DFT results

CHGNet 0.3.0 (machine-learned potential) run on Ga2InN3 (space group I-4m2), +2% biaxial strain in the (001) plane (remark: without LO-TO splitting) finished: highest phonon wavenumber at q = 0 (without LO–TO splitting) = 542 cm-1
r2SCAN run on SnTiBa2O6 (space group P4/mmm) finished: atomic volume = 13.5 A^3/atom
PBEsol run on YTaO4 (space group P-4m2) finished: atomic volume = 11.2 A^3/atom; vs measured: YTaO4 (P2/c): volume 12.21 Å³/atom (diffraction)
PBEsol run on monoclinic AlNbO4 (space group C2/m) finished: shortest Al nearest-neighbour distance = 1.852 Å, longest center-to-vertex distance in the Al coordination polyhedron = 1.978 Å